Crystal & Space group & experimental value & Method & Result \\
\hline
1T-SnS₂ & - & - & r2SCANh & shear modulus (isotropic average) 17.3 GPa; E_iso 42.3 GPa; ν (polycrystalline) 0.221; elastic stiffness c11 128 GPa; elastic stiffness c12 33.2 GPa; elastic stiffness c13 4.4 GPa \\
almandine garnet Fe₃Al₂Si₃O₁₂ & - & - & PBE0 & m_spin(Fe) 3.58 μ_B \\
Bi₂O₂Se & I4/mmm & electronic permittivity = 13.3 (single crystal, in the basal plane, infrared reflectivity fit) & HSE06+D3 & high-frequency dielectric constant ε∞ 10.4 \\
alpha-GeSe & - & - & DFT (PBEsol) & ε(0) 35.5 \\
B2 CoAl & Pm-3m & bulk modulus = 162 GPa & r2SCAN+D4 & K0 183 GPa \\
CoSn-type RhPb & - & formation enthalpy = -33 kJ/mol (high-temperature direct synthesis calorimetry) & r2SCAN-L & E_form -0.10 eV/atom \\
fayalite (Fe₂SiO₄) & - & volume = 10.91 Å³/atom (77 K, diffraction) & r2SCAN+U & volume per atom 11.1 Å³ per atom \\
trigonal Te & P3₁21 & a = 4.457, c = 5.927 Å (hexagonal) & r2SCANh & unit-cell parameter a 4.712 angstrom; unit-cell edge length c 5.834 angstrom \\